Calculated properties

compound & space group & case & experimental value & functional & remark & calculated lowest direct band-gap energy E$_{dir}$ [eV] \\
\hline
As1 S9 Sb2 Tl9 & P3m1 & +3% biaxial strain in the (11-20) plane & - & GGA-PBE & - & 1.650 \\
Cu1 S3 Ta1 & Pnma & - & band gap = 1.24 eV (photoluminescence) & GGA-PBE & - & 0.375 \\
Al1 Ga2 In1 Sb4 & Pmm2 & -1% uniaxial strain along [100] & - & r²SCAN & - & 0.543 \\
Ga1 S1 & R3m & - & Ga1 S1 (P63/mmc): smallest direct gap = 2.79 eV (powder, diffuse reflectance) & r2SCAN+D4 & - & 2.016 \\
Li3PS2Se2 & Fmm2 & -1.5% uniaxial strain along [001] & - & HSE06@PBE & doubtful: the step to a band edge, which was taken from another method's bands, may not hold here & 2.765 \\
FeSi-type OsSi & - & - & band gap = 0.34 eV (cubic FeSi type, 300 K) & GW (G0W0 from PBE) & - & 0.894 \\
Al3 As2 Sb1 & P3m1 & +0.75% uniaxial strain along [0001] & - & HSE06@PBE & - & 1.342 \\
Cd1 O3 Zr1 & R3c & +0.5% biaxial strain in the (10-10) plane & - & GGA-PBEsol & - & 2.544 \\
HfSnO4 & Cmmm & - & - & MS2 & - & 2.732 \\
Al1 Ga1 O3 & I4/mcm & at 16 GPa & Al1 Ga1 O3 (alloy, R-3c): band gap = 6.45 eV (film, XPS energy-loss onset) & HSE06@PBE & - & 1.834 \\
SnPtS4 & P-3m1 & +2% biaxial strain in the (0001) plane & - & DFT-LDA & - & 1.033 \\
beta-AgAlO$_2$ & - & at 8 GPa & - & HSE & - & 2.785 \\
Ba1 O6 Pb1 Sn2 & P4/mmm & - & - & HSEsol & - & 3.412 \\
In4SeS3 & Pm & - & - & GW (G0W0 from PBE) & - & 2.024 \\
Cd2 Ge1 O6 Sn1 & R3 & +0.5% biaxial strain in the (0001) plane & - & GGA-PBE & - & 0.553 \\
2H-SnS$_2$ & P$\bar{3}$m1 & - & smallest direct gap = 2.88 eV (CdI2 type, single crystal, forbidden direct transitions, optical absorption) & HSE06+D3(BJ) & - & 2.671 \\